{"compound": "ScKTe₂", "space_group": "R-3m, rhombohedral", "method": "r2SCAN+D3(BJ)-ATM", "εs": 14}
{"compound": "CoKO₂", "space_group": "P4/nmm, tetragonal", "system": "(001) plane strained biaxially by +2%", "method": "B3LYP", "remark": "not the ground state", "net magnetization [μB/atom]": 1.0}
{"compound": "hexagonal RuZrP", "method": "PBEsol", "remark": "doubtful", "300 K lattice-scattering resistivity in the basal plane [μΩ cm]": 376.7, "ρph(300 K) along c [μΩ cm]": 74.91, "λ": 1.784, "electron mean free path (EMFP) at 300 K [nm]": 1.088, "observed": "electron–phonon coupling constant = 0.79 (by McMillan's formula, from Tc and the specific-heat Debye temperature)"}
{"compound": "CuIn4AlSe8", "space_group": "P-42m", "method": "PET-OMAD-S (machine-learned potential)", "Voigt–Reuss–Hill shear modulus [GPa]": 17.61, "E_VRH [GPa]": 44.72, "C11 [GPa]": 46.32, "C12 [GPa]": 23.64, "C13 [GPa]": 26.36, "C33 [GPa]": 45.78}
{"compound": "AlGa₃", "space_group": "Pm-3m, cubic", "method": "PBEsol", "remark": "doubtful", "average Fermi velocity [10⁵ m/s]": 11.63}
{"compound": "YTi5Al4", "space_group": "P4/mmm", "system": "on the lattice of YSc5Al4", "method": "r2SCAN", "theoretical VBM–CBM gap [eV]": 0.0}
{"compound": "Mg₄CdO₅", "space_group": "I-4m2, tetragonal", "method": "PBEsol", "remark": "doubtful", "unit-cell edge length c [Å]": 23.40}
{"compound": "Zn4SeTe3", "space_group": "Pmm2", "method": "LDA+U", "volume per atom [A^3/atom]": 25}
{"compound": "Pb4S3Se3Te2", "space_group": "P3m1", "method": "r2SCAN+rVV10", "wavenumber of the lowest-lying optical phonon at the Brillouin zone centre (negative if imaginary) [cm⁻¹]": -59.28}
{"compound": "GaInZn₄Au₂La₂", "space_group": "C222, orthorhombic", "method": "r2SCAN", "electronic density of states near the Fermi level (within about 0.4 eV) [states/eV per atom]": 0.587, "highest phonon frequency at q = 0 for the cell used in the calculation [cm⁻¹]": 219.2}
{"compound": "Ba2TlTaO6", "space_group": "Fm-3m", "method": "HSE06+BSE", "n_BSE(589 nm)": 2.368}
{"compound": "MgNaSb", "space_group": "P4/nmm, tetragonal", "method": "PBEsol on HSE06 bands + SOC", "isotropically averaged hole mobility (T = 300 K) [cm²/Vs]": 69.35, "mobility of holes parallel to the basal plane at T = 300 K [cm²/Vs]": 88.20, "out-of-plane (c-axis) hole mobility at 300 K [cm²/Vs]": 31.65}
{"compound": "Al₃GaInP₅", "space_group": "Imm2, orthorhombic", "system": "(001) plane strained biaxially by +0.5%", "method": "r2SCAN", "strain-induced change in total energy [meV atom⁻¹]": 0.434, "direction-averaged in-plane stress σip (positive for tension) [GPa]": 0.644}
{"compound": "InCo₂Zn", "space_group": "P4/mmm, tetragonal", "method": "HSE06", "electronic density of states near the Fermi level (within about 0.2 eV) [states/eV per atom]": 0.294, "average Fermi velocity [10⁵ m/s]": 7.030, "Voigt–Reuss–Hill shear modulus [GPa]": 91.94, "E_VRH [GPa]": 231.6, "Hill-averaged Poisson ratio": 0.260, "longitudinal acoustic velocity (polycrystalline average) [km s⁻¹]": 5.481}
{"compound": "cristobalite-type BPO₄", "space_group": "I-4, tetragonal", "method": "HSE03", "theoretical VBM–CBM gap [eV]": 9.3}
{"compound": "CuBa₂O₃", "space_group": "Immm, orthorhombic", "system": "uniaxial [001] strain of -1%", "method": "PET-MAD-S 1.6 (machine-learned potential)", "remark": "without LO-TO splitting", "ω_max(Γ) [cm⁻¹]": 475}
{"compound": "InBaSr₂", "space_group": "P4mm, tetragonal", "method": "PBEsol", "wavenumber of the lowest-lying optical phonon at the Brillouin zone centre (negative if imaginary) [cm⁻¹]": 51.75}
{"compound": "La₂SbSe", "space_group": "R-3m, rhombohedral", "method": "PBEsol", "theoretical VBM–CBM gap [eV]": 0.0}
{"compound": "WYMgSrO₆", "space_group": "Cm, monoclinic", "method": "r2SCAN", "electronic density of states near the Fermi level (within about 0.2 eV) [states/eV per atom]": 0.464}
{"compound": "MgLiKSe₂", "space_group": "I-4m2, tetragonal", "method": "TM", "theoretical VBM–CBM gap [eV]": 2.7}
{"compound": "PtTiSi", "space_group": "F-43m, cubic", "system": "(001) plane strained biaxially by -0.5%", "method": "AM05", "volume per atom [A^3/atom]": 16}
{"compound": "NbWAl", "space_group": "Fmm2", "method": "MACE-MPA-0 (machine-learned potential)", "remark": "without LO-TO splitting", "ω_max(Γ) [cm⁻¹]": 289}
{"compound": "CsTlO2", "space_group": "R3m", "method": "PBEsol", "remark": "doubtful", "εs": 16}
{"compound": "GaS", "space_group": "R-3m, rhombohedral", "system": "shear strain of +2.25% between the [11-20] and [0001] directions", "method": "BEEF-vdW", "strain-induced change in total energy [meV atom⁻¹]": 0.077, "shear stress τ [GPa]": 0.033}
{"compound": "InTlFr₂I₆", "space_group": "Fm-3m, cubic", "system": "same cell size and shape as Fr₂TlInBr₆", "method": "HLE16", "theoretical VBM–CBM gap [eV]": 0.8}
{"compound": "RhTi₂", "space_group": "I4/mmm, tetragonal", "system": "uniaxial [001] strain of -2%", "method": "PBEsol", "electronic density of states near the Fermi level (within about 0.2 eV) [states/eV per atom]": 0.503, "average Fermi velocity [10⁵ m/s]": 3.925, "strain-induced change in total energy [meV atom⁻¹]": 3.597, "longitudinal stress in uniaxial tension (+) or compression (−) [GPa]": -3.853}
{"compound": "NbScSrBaO₆", "space_group": "Cm, monoclinic", "system": "+1% biaxial strain in (001), no Poisson relaxation", "method": "PBEsol", "relative permittivity εr (electronic contribution, averaged over directions)": 5.113, "isotropically averaged refractive index n(λ → ∞)": 2.261}
{"compound": "OsLaSi₃", "space_group": "I4mm, tetragonal", "system": "(001) plane strained biaxially by -2%", "method": "HSE06", "volume per atom [A^3/atom]": 18}
{"compound": "NiCuCa₂Ge₂", "space_group": "P-4m2, tetragonal", "method": "r2SCAN", "intrinsic resistivity at 300 K [μΩ cm]": 30}
{"compound": "Mg3ZnSe4", "space_group": "P-43m", "method": "PBEsol", "compression modulus [GPa]": 51}
{"compound": "SnNi", "space_group": "P6₃/mmc, hexagonal", "system": "same cell size and shape as PtSn", "method": "HISS", "remark": "without LO-TO splitting", "ω_max(Γ) [cm⁻¹]": 165}
{"compound": "Li2Na2ZrS3Se", "space_group": "P1", "method": "r2SCAN", "volume per atom [A^3/atom]": 26}